DFT results

Task: estimate the r2SCAN meta-GGA result for Ga1 Se1 Te1 Tl1 in P4/mbm, #127.
Answer: computed band-gap energy 0.8 eV

Q: What does DFT (PBE) give for As4 Cu4 Mn4 Sr1 in I4/m, #87?
A: The formation energy from the elements is -0.2 eV/atom.

Task: estimate the DFT (PBE) result for Cu3 In3 Sb2 in Pmm2, #25.
Answer: density ρ 7.016 g/cc, average nearest-neighbor distance ⟨dNN⟩ 2.682 Å, a-axis lattice constant 4.470 Å, unit cell dimension b 8.235 Å, c lattice constant 5.007 Å and average first-shell bond length around the Cu site 2.783 Å

Task: estimate the r2SCAN meta-GGA result for Sr2IrVO6 in I4/m.
Answer: volume 12 Å³ per atom

Task: estimate the DFT (PBE) result for Fe3AlH in Pm-3m (spins alternating (111) planes).
Answer: total magnetic moment per atom 0.0 Bohr magnetons per atom

Task: estimate the DFT (PBEsol) result for VGa3 in Pm-3n (remark: not the ground state; doubtful).
Answer: volume 16 Å³ per atom

Q: What does RPBE give for ScNbGa2 in Pmmm?
A: The volume is 18 Å³ per atom.

Q: What does rVV10 give for an atomically thin sheet of Ge1 S1?
A: The ionisation energy is 5.1 eV.

Task: estimate the r2SCAN+D3(BJ) result for ordered WSe0.75Te1.25 in Pm, #6 (+1.5% biaxial strain in (001), no Poisson relaxation).
Answer: computed band-gap energy 0.0 eV

Task: estimate the PET-OMat-S+D3(BJ) (machine-learned potential) result for 6H-SiC (+2% equibiaxial strain in (0001)).
Answer: elastic strain energy 14.65 meV/atom and average in-plane stress (σxx + σyy)/2 (tensile > 0) 10.94 GPa

Task: estimate the HSEsol result for perovskite RbMnF3 in Pm-3m, #221.
Answer: maximum local spin moment 4.600 Bohr magnetons

Q: What does GFN1-xTB (tight binding) give for ordered Mo0.75W0.25S2 in Imm2, #44?
A: The conduction-band effective mass is 0.84 m_0.

Q: What does MACE-MPA-0 (machine-learned potential) give for tetragonal perovskite PbTiO3 (+3% uniaxial strain parallel to [110])?
A: The volume is 14 Å³ per atom.
In the lab, unstrained PbTiO3 (P4mm) shows a volume of 12.63 Å³/atom (diffraction).

Task: estimate the HSE03 result for Bi1 Li1 O6 Zr2 in P4/mmm, #123 (in the LiBiGe2O6 lattice).
Answer: computed direct band gap 3.857 eV

Task: estimate the r2SCAN+rVV10 result for ordered CoSi0.25Ge0.75 in Cm, #8.
Answer: volume 13 Å³ per atom

Task: estimate the MACE-MPA-0 (machine-learned potential) result for ordered Ta0.5Nb0.5Al3 in C2/m, #12.
Answer: bulk modulus K 161 GPa

Q: What does PBE+D3 give for Al2AsP in P3m1 (+1.5% biaxial strain in the (10-10) plane)?
A: The computed direct band gap is 1.817 eV.

Task: estimate the DFT (PBE) result for ordered Na0.5Li0.5S in P63/mmc, #194 (+1.5% equibiaxial strain in (0001)).
Answer: (0001) out-of-plane strain -0.664 %

Q: What does WC give for Au2 Tl1 Y1 in Fm-3m, #225 (remark: doubtful: it includes the strain energy of another functional's geometry)?
A: The formation energy from the elements is -0.6 eV/atom.

Task: estimate the DFT (PBEsol) result for Si4 V1 W1 in Cmmm, #65 (-1% uniaxial strain parallel to [100]).
Answer: density of electronic states g(E) within roughly 0.2 eV on either side of the Fermi level 0.323 states/eV per atom, elastic strain energy 1.858 meV/atom and uniaxial stress σ (positive in tension) -4.518 GPa

Task: estimate the DFT (PBE) result for Re1 V4 W3 Zr4 in C2/m, #12.
Answer: minimum distance from Re to its nearest neighbors 2.623 Å and longest Re bond length in the first coordination shell 2.635 Å

Q: What does DFT (PBEsol) give for lonsdaleite (C) in P63/mmc (+1% biaxial strain in the (0001) plane)?
A: The (0001) out-of-plane strain is -0.025 %.

Q: What does revPBE give for ScGaN2 in P-4m2 (+4.5% uniaxial strain along [100], other dimensions held)?
A: The elastic strain energy is 20.08 meV/atom and the uniaxial stress σ (positive in tension) is 10.14 GPa.

Q: What does DFT (PBE) give for Ag2YAuCl6 in Fm-3m (on the lattice of K2YAuCl6)?
A: The average nearest-neighbor distance ⟨dNN⟩ is 2.874 Å and the ⟨d⟩ from the Ag site to its 12 NNs is 3.787 Å.